crystal, space group, case, method, remark, result, measured
TaV2MoSe6, R3, +0.75% biaxial strain in the (0001) plane, DFT-PBE, doubtful: the smearing may have much effect on the result, net magnetic moment 0.28 μB per atom, -
Cs2NaInCl6, No. 225, -0.8% biaxial strain in the (001) plane, DFT-PBEsol, doubtful, hole mass (harmonic mean over directions) 1.549 m_e, -
Ge-II, -, -, GFN1-xTB (tight binding), without LO-TO splitting, highest zone-center phonon frequency 76 cm⁻¹, "Ge (diamond, Fd-3m): highest zone-centre phonon = 300.7 cm⁻¹ (single crystal, 298 K, Raman scattering)"
Bi2Sb2Se3TeS2, -, 2D slab, HSE06@PBE, doubtful, ionization potential 5.92 eV, -
BaN2, No. 15, -3.6% uniaxial strain along [100], DFT-r2SCAN, -, volume 18.3 Å³ per atom, "unstrained BaN2 (C2/c): volume = 18.37 Å³/atom (295 K, diffraction)"
rhombohedral Sb, -, +1% uniaxial strain along [11-20], DFT-PBE, -, volume 32.5 Å³ per atom, unstrained Sb (R-3m): volume = 30.20 Å³/atom (diffraction)
Y2TaNbO8, No. 5, -1.2% uniaxial strain along [100], DFT-PBEsol, -, longest distance from Nb to its first shell of neighbours 1.947 Å; mean transverse strain 0.408 %, -
Fe2CoNi5, No. 47, -, MEAM (force field), -, volume 11.2 Å³ per atom, -
In3Ga2P5, I-4m2, -, DFT (LDA), -, hole mass (harmonic mean over directions) 0.164 m_e, -
In4PAs3, No. 35, +1.2% biaxial strain in the (100) plane, GFN1-xTB (tight binding), -, lowest optical phonon at the zone centre (negative if imaginary) 25.27 cm⁻¹, -
LaLuO3, No. 164, -, AM05, doubtful: it includes the strain energy of another functional's geometry, formation energy -3.53 eV per atom, -
BaTiO3, Amm2, +1.5% uniaxial strain along [010], DFT-PBEsol, -, lowest optical phonon at the zone centre (negative if imaginary) 87.54 cm⁻¹; mean electronic relative permittivity 5.882; long-wavelength refractive index (mean over directions) 2.425, "unstrained BaTiO3 (P4mm): electronic permittivity = 5.4; unstrained BaTiO3 (orthorhombic, Amm2): refractive index = 2.395 (at 589 nm, least principal value)"
L11 NiCu, -, -2.4% uniaxial strain along [1-100], DFT (LDA), -, mean Fermi velocity 3.761 10⁵ m/s; energy relative to the unstrained cell 5.518 meV/atom, -
Au2Pb, Fd-3m, -1.6% biaxial strain in the (001) plane, EAM (force field), -, volume 20.9 Å³ per atom, unstrained Au2Pb (Fd-3m): volume = 20.75 Å³/atom (diffraction)
CrNbO4, No. 65, -, DFT-PBEsol, -, lattice constant a 6.449 Å; lattice constant b 6.548 Å; lattice constant c 3.022 Å; density 5.437 g/cm³; mean distance to the nearest neighbour 1.967 Å, -
Zn2SSe, No. 160, -, DFT-r2SCAN, doubtful: it includes the strain energy of another functional's geometry, formation energy -0.90 eV per atom, -
Rb4HfSe4, P-43m, -, optB88-vdW, doubtful, hole mass (harmonic mean over directions) 4.932 m_e, -
Pd, -, -, PBE+SOC, -, density of states within about 0.2 eV of the Fermi level 2.162 states/eV per atom; mean Fermi velocity 2.720 10⁵ m/s, -
Ga2AlN3, No. 186, "-3% biaxial strain in the (10-10) plane, other dimensions held", DFT-PBEsol, -, "hole mass (harmonic mean over directions) 0.620 m_e; energy relative to the unstrained cell 31.14 meV/atom; mean in-plane stress, positive in tension -15.74 GPa", -
SnCO4, No. 166, -, DFT-r2SCAN, doubtful, hole mass (harmonic mean over directions) 4.593 m_e, -
Si5C3Ge2, No. 160, at 10 GPa, GFN1-xTB (tight binding), "doubtful: the k-mesh, or the interpolation on it, may be too coarse", density of states within about 0.2 eV of the Fermi level 0.173 states/eV per atom, -
HfTiO4, P4/nbm, -2.4% biaxial strain in the (001) plane, DFT-PBEsol, -, mean electron effective mass 1.53 electron masses, -
ZnN2H4Te, No. 4, -, PET-OMAD-S (machine-learned potential), -, lowest optical phonon at the zone centre (negative if imaginary) 40.05 cm⁻¹, -
LaY5O9, No. 8, -0.8% biaxial strain in the (001) plane, DFT-PBE, -, longest distance from La to its first shell of neighbours 2.809 Å; strain normal to the (001) plane 0.506 %, -
SnSi3, No. 42, +0.75% biaxial strain in the (010) plane, DFT-r2SCAN, -, computed band gap 0.30 eV, -
C15 ZrFe2, No. 227, -, DFT-PBEsol, -, volume 13.9 Å³ per atom, volume = 14.83 Å³/atom (diffraction)
GaAlPSb, No. 119, -, optB88-vdW, -, computed band gap 0.41 eV, -
R-MnO2, -, -, revTPSS, -, net magnetic moment 0.00 μB per atom, -
AlSb, -, 2D slab, PET-MAD-S 1.6 (machine-learned potential), without LO-TO splitting, highest zone-center phonon frequency 338 cm⁻¹, -
MgVAsO6, Cm, -, GLLB-SC, doubtful, mean electron effective mass 3.45 electron masses, -
Al3PAs2, No. 44, -1% uniaxial strain along [010], DFT-PBEsol, -, "hole mass (harmonic mean over directions) 0.272 m_e; energy relative to the unstrained cell 0.804 meV/atom; uniaxial stress, positive in tension -1.132 GPa", -
WMoO6, Cmm2, started as Cmm2 (form 2), DFT-PBE, -, volume 14.4 Å³ per atom, -